Computed values

Crystal	Symmetry	Method	Volume [Å^3/atom]	lab value
Mg16HfSn7Ge8P32	I-4	r2SCANh	23.4	-
AlIn3P4	I-42m, no. 121	r2SCAN+rVV10	24.1	-
Ti2NbSn	Fm-3m	PBEsol	17.3	-
Ta4AlC3	P63/mmc	PBEsol	12.6	volume = 12.64 Å³/atom (293 K, diffraction)
Gd3NiSi2	Pnma	r²SCAN	22.4	volume = 22.32 Å³/atom (diffraction)
PbCdSbP	Cc, no. 9	r2SCAN+rVV10	31.0	-
RuGe53	F-43m, no. 216	r²SCAN	22.8	-
Al2CS	I-42d, no. 122	r²SCAN	15.2	-
Cd4SiSe6	Cc, no. 9	r2SCAN+rVV10	26.0	volume = 25.83 Å³/atom (diffraction)
MoYO3	R-3, no. 148	r2SCAN+U	13.3	-
Ir3Si2	P-3m1	r²SCAN	14.1	-
TiNi4GeO8	F-43m, no. 216	r²SCAN	10.1	-